Calculated properties

When CaIn (space group Pm-3m) is calculated with PBEsol+SOC, the mean Fermi velocity is 8.433 10⁵ m/s.
We ran rigid-ion Morse (force field) on MgNi3O4 (space group R-3m) (-1.2% biaxial strain in the (11-20) plane) and found that its energy relative to the unstrained cell is 3.190 meV/atom and its mean in-plane stress, positive in tension is -4.675 GPa.
We ran SevenNet-l3i5 (machine-learned potential) on AgCd2FeTe4 (silver cadmium iron telluride) (space group Cm) (biaxially strained by +3% in the (001) plane, cell otherwise fixed) and found that its energy relative to the unstrained cell is 11.84 meV/atom and its mean in-plane stress, positive in tension is 1.822 GPa.
When hcp Ni is calculated with CHGNet 0.3.0 (machine-learned potential) (remark: without LO-TO splitting), the highest zone-center phonon frequency is 290 cm-1.
We ran PBEsol on TiPtNi2Si4 (titanium platinum nickel silicide) (space group Pm) (under uniaxial strain of +0.75% in the [001] direction) and found that its lattice constant a is 5.635 Å, its lattice constant b is 3.055 Å, its lattice constant c is 6.211 Å, its density is 7.341 g/cm³, its mean distance to the nearest neighbour is 2.365 Å and its shortest distance from Ni to its first shell of neighbours is 2.313 Å.
We ran PET-OMat-S (machine-learned potential) on Pt5Ni3Ge2Si6 (space group Pm) (under uniaxial strain of +1.5% in the [100] direction) and found that its volume is 14.7 Å³/atom.
When MgZn3O4 (magnesium zinc oxide) (space group Cm) (biaxially strained by -4.5% in the (100) plane, cell otherwise fixed) is calculated with PBE (remark: doubtful), the energy relative to the unstrained cell is 49.03 meV/atom.
Experimentally, Si0.5Ge0.5 (diamond-type random alloy, Fd-3m) has a highest zone-centre phonon of 490 cm⁻¹ (film, 300 K, Raman scattering). When wurtzite SiGe (space group P63mc) (+3% biaxial strain in the (0001) plane, other dimensions held) is calculated with Tersoff (force field) (remark: without LO-TO splitting), the highest zone-center phonon frequency is 423 cm-1.
When W4S3Se5 (space group P3m1) (+1% biaxial strain in the (0001) plane) is calculated with PBE+D3(BJ), the volume is 19.2 Å³/atom.
We ran PBE on CsInCl4 (cesium indium chloride) (space group P42/nmc) and found that its hole mass (harmonic mean over directions) is 5.097 m_e.
We ran LDA on Y3GaN4 (yttrium gallium nitride) (space group R-3m) and found that its bulk modulus is 188 GPa.
Measurements on Pt (cubic, Fm-3m) find a density of 21450 kg/m³, or 21.45 g/cm³ (293 K). We ran PBEsol on hcp Pt and found that its density is 21.43 g/cm³, its mean distance to the nearest neighbour is 2.728 Å, its lattice constant a is 2.728 Å, its lattice constant c is 4.692 Å and its shortest distance from Pt to another atom is 2.728 Å.
When NbV2MoO6 (niobium vanadium molybdenum oxide) (space group R3) is calculated with optB86b-vdW (remark: doubtful), the net magnetic moment is 0.20 μB/atom.
When SnSiO4 (space group Cc) (under uniaxial strain of -1% in the [100] direction) is calculated with PBE, the volume is 21.5 Å³/atom.
We ran GFN1-xTB (tight binding) on NbWS2Se2 (space group P3m1) (remark: without LO-TO splitting) and found that its highest zone-center phonon frequency is 408 cm-1.
When ScInN2 (scandium indium nitride) (space group C2/m) is calculated with PBE, the mean electron effective mass is 0.24 m_e.